| compound | symmetry | case | method | result | experiment |
|---|---|---|---|---|---|
| MnCoPtNi | Pmm2, no. 25 | - | DFT-PBEsol | lattice constant a 2.642 Å; lattice constant b 3.579 Å; lattice constant c 5.186 Å; density 12.45 g/cm³; mean distance to the nearest neighbour 2.474 Å; shortest distance between two atoms 2.426 Å | - |
| Pb3Si2C3 | - | sheet | DFT-PBE | lattice constant a 3.285 Å; height between the outermost atoms 11.98 Å | - |
| InGaPAs | Pmm2, no. 25 | - | DFT-PBE | lattice constant a 4.111 Å; lattice constant b 4.138 Å; lattice constant c 5.880 Å | - |
| ordered Sn$_{0.5}$Si$_{0.5}$O$_2$ | Cmmm, no. 65 | - | DFT-PBEsol | lattice constant a 6.276 Å; lattice constant b 6.438 Å; lattice constant c 2.956 Å; density 5.862 g/cm³; mean distance to the nearest neighbour 1.839 Å; mean distance from Sn to its 6 nearest neighbours 2.040 Å | - |
| S | P3$_2$21, no. 154 | - | DFT-PBE | lattice constant a 5.146 Å; lattice constant c 4.407 Å | - |
| NbRu2Al | Fm-3m | - | DFT (r2SCAN) | lattice constant a 6.155 Å; density 9.171 g/cm³; mean distance to the nearest neighbour 2.665 Å; shortest distance between two atoms 2.665 Å | a = 6.135 Å (diffraction) |
| SnSSe | - | sheet, under +2.4% of biaxial strain in its plane | DFT-PBEsol | lattice constant a 3.814 Å; height between the outermost atoms 2.994 Å | - |
| Mg$_6$ZnO$_7$ | R$\bar{3}$m, no. 166 | N dopant on an O site (NO) (site 2 of 4), 14.3% N | DFT-PBEsol | lattice constant a 2.982 Å; lattice constant c 52.11 Å; mean distance from the doped site to its 6 nearest neighbours 2.202 Å; change in volume per atom 1.774 % | - |